1. C12H14Cl2N2O8 (P-1): r²SCAN+D3(BJ) cell length a 6.054 Å, b 6.582 Å, cell parameter along the c axis 9.719 Å, mass density 1.705 g/cm³, mean nearest-neighbour (NN) spacing 1.192 Å; vs measured: a = 6.069, b = 6.726, c = 9.8 Å (single crystal, 120 K, single-crystal X-ray diffraction, on the paper's own axes)
2. elpasolite Cs$_2$KGaF$_6$: r2SCAN cell length a 8.978 Å, mass density 4.485 g/cm³, mean nearest-neighbour (NN) spacing 2.235 Å
3. SiO$_2$ (Ama2), 8 GPa: HSE06 cell length a 7.917 Å, b 8.369 Å, cell parameter along the c axis 4.544 Å, mass density 2.651 g/cm³, mean nearest-neighbour (NN) spacing 1.603 Å, shortest O–neighbor distance in the first coordination shell 1.602 Å; vs measured: SiO2 (phase not stated) at ambient pressure: density = 2.65 g/cm³ (crystalline)
4. ordered Sn$_2$CTe$_{0.5}$Se$_{0.5}$ (P$\bar{6}$m2), 9 GPa: r2SCAN cell length a 3.622 Å, cell parameter along the c axis 13.10 Å, mass density 7.874 g/cm³, mean nearest-neighbour (NN) spacing 2.555 Å, shortest C–neighbor distance in the first coordination shell 2.436 Å, distance from carbon to the furthest atom in its first coordination sphere 2.438 Å
5. ordered SnZnSe$_{0.5}$Te$_{1.5}$ (P3m1): r²SCAN+rVV10 cell length a 4.154 Å, cell parameter along the c axis 18.79 Å, mass density 4.909 g/cm³, mean nearest-neighbour (NN) spacing 2.695 Å
6. chalcopyrite AgAlTe$_2$, 3 GPa: HSE06 cell length a 6.265 Å, cell parameter along the c axis 11.85 Å, mass density 5.571 g/cm³, mean nearest-neighbour (NN) spacing 2.628 Å, shortest Al–neighbor distance in the first coordination shell 2.589 Å, distance from aluminum to the furthest atom in its first coordination sphere 2.589 Å; vs measured: AgAlTe2 (chalcopyrite, I-42d) at ambient pressure: a = 6.309, c = 11.85 Å (298 K)
7. Sr3Au6Zn3AlGa2 (F222): r2SCAN cell length a 6.187 Å, b 11.32 Å, cell parameter along the c axis 18.45 Å, mass density 9.288 g/cm³, mean nearest-neighbour (NN) spacing 2.748 Å, shortest Zn–neighbor distance in the first coordination shell 2.597 Å
8. BaCuSO (Pmmm), -1.5% uniaxial strain along [001]: r2SCAN cell length a 4.182 Å, b 4.385 Å, cell parameter along the c axis 4.385 Å, mass density 5.140 g/cm³, mean nearest-neighbour (NN) spacing 2.402 Å, shortest S–neighbor distance in the first coordination shell 2.193 Å
9. Bi$_2$Te$_3$ (R$\bar{3}$m), 2 GPa: r2SCAN cell length a 4.381 Å, cell parameter along the c axis 29.16 Å, mass density 8.233 g/cm³, mean nearest-neighbour (NN) spacing 3.122 Å; vs measured: Bi2Te3 (R-3m) at ambient pressure: a = 4.386, c = 30.497 Å (diffraction); Bi2Te3 (trigonal, R-3m) at ambient pressure: density = 7.86 g/cm³
10. TlCdSbBr6 (P312): PBEsol cell length a 7.146 Å, cell parameter along the c axis 7.077 Å, mass density 4.870 g/cm³, mean nearest-neighbour (NN) spacing 2.827 Å
11. In5BP6 (C2/m), at 15 GPa: PBEsol cell length a 18.57 Å, b 3.594 Å, cell parameter along the c axis 6.324 Å, mass density 6.453 g/cm³, mean nearest-neighbour (NN) spacing 2.358 Å, shortest In–neighbor distance in the first coordination shell 2.524 Å
12. BiNbO$_4$ (Cmc2$_1$), (001) biaxial strain, ε = +1.5%: HSE06 cell length a 3.951 Å, b 15.38 Å, cell parameter along the c axis 5.598 Å, mass density 7.145 g/cm³, mean nearest-neighbour (NN) spacing 2.006 Å, shortest O–neighbor distance in the first coordination shell 1.836 Å; vs measured: unstrained BiNbO4 (phase not stated): density = 7.297 g/cm³ (from XRD lattice parameters)
13. CoCu$_6$Al$_7$ (P2/m): r2SCAN cell length a 6.565 Å, b 2.898 Å, cell parameter along the c axis 9.409 Å, mass density 5.908 g/cm³, mean nearest-neighbour (NN) spacing 2.512 Å, interaxial angle β in the conventional cell 98.91 deg
14. Mg2Cd3ZnO6 (P2/m), -1.5% uniaxial strain along [010]: r2SCAN cell length a 5.621 Å, b 3.139 Å, cell parameter along the c axis 8.044 Å, mass density 6.402 g/cm³, mean nearest-neighbour (NN) spacing 2.100 Å, shortest O–neighbor distance in the first coordination shell 1.915 Å
15. LiNO3 (R-3c): PBEsol cell length a 4.688 Å, cell parameter along the c axis 14.89 Å, mass density 2.423 g/cm³, mean nearest-neighbour (NN) spacing 1.435 Å, shortest N–neighbor distance in the first coordination shell 1.260 Å, distance from nitrogen to the furthest atom in its first coordination sphere 1.260 Å; vs measured: a = 4.692, c = 15.206 Å (calcite type (NaNO3 structure), hexagonal cell, 293 K), density = 2.38 g/cm³ (hexagonal)
16. MnFe$_7$ (I4/mmm): PBEsol cell length a 3.941 Å, cell parameter along the c axis 11.12 Å, mass density 8.577 g/cm³, mean nearest-neighbour (NN) spacing 2.407 Å
17. 3C-SiC, (111) biaxial strain, ε = +2%: PBEsol cell length a 4.408 Å, mass density 3.110 g/cm³, mean nearest-neighbour (NN) spacing 1.890 Å, shortest C–neighbor distance in the first coordination shell 1.890 Å, distance from carbon to the furthest atom in its first coordination sphere 1.915 Å, lattice strain Δd/d$_0$ of the (111) planes -0.416 %; vs measured: unstrained SiC (β, F-43m): a = 4.358 Å, density = 3.2 g/cm³ (powder)
18. Ni$_2$AuSn (F$\bar{4}$3m): r2SCAN cell length a 6.187 Å, mass density 12.14 g/cm³, mean nearest-neighbour (NN) spacing 2.679 Å
19. ordered Hg$_{0.4}$Mg$_{0.6}$S$_{0.2}$Se$_{0.8}$ (R3m), +1.6% uniaxial strain parallel to [0001]: HSE06 cell length a 4.223 Å, cell parameter along the c axis 52.49 Å, mass density 5.052 g/cm³, mean nearest-neighbour (NN) spacing 2.574 Å, shortest S–neighbor distance in the first coordination shell 2.462 Å, distance from sulfur to the furthest atom in its first coordination sphere 2.586 Å
20. HfNbSnS$_6$ (Cm): r²SCAN+D3(BJ) cell length a 13.25 Å, b 3.542 Å, cell parameter along the c axis 8.587 Å, mass density 4.954 g/cm³, mean nearest-neighbour (NN) spacing 2.498 Å, interaxial angle β in the conventional cell 104.4 deg
21. Ag$_4$Mg$_5$Tl (P4/mmm), (001) biaxial strain, ε = +4.5%: r2SCAN cell length a 3.439 Å, cell parameter along the c axis 16.64 Å, mass density 6.391 g/cm³, mean nearest-neighbour (NN) spacing 2.920 Å, shortest Mg–neighbor distance in the first coordination shell 2.887 Å, distance from magnesium to the furthest atom in its first coordination sphere 3.439 Å
22. PbB2O3F2 (P31m): r²SCAN+rVV10 cell length a 4.511 Å, cell parameter along the c axis 4.626 Å, mass density 6.412 g/cm³, mean nearest-neighbour (NN) spacing 1.582 Å
23. RaMoF$_6$ (R$\bar{3}$m): r2SCAN cell length a 7.641 Å, cell parameter along the c axis 7.463 Å, mass density 5.755 g/cm³, mean nearest-neighbour (NN) spacing 2.074 Å, shortest F–neighbor distance in the first coordination shell 1.964 Å, distance from fluorine to the furthest atom in its first coordination sphere 1.964 Å
24. C$_5$H$_5$N$_3$O (P$\bar{1}$), 2 GPa: r²SCAN+D3(BJ) cell length a 4.902 Å, b 5.536 Å, cell parameter along the c axis 9.412 Å, mass density 1.739 g/cm³, mean nearest-neighbour (NN) spacing 1.144 Å, shortest N–neighbor distance in the first coordination shell 1.011 Å; vs measured: C5H5N3O (P-1): a = 5.216, b = 5.723, c = 9.926 Å (295 K, high-resolution powder X-ray diffraction, on the paper's own axes)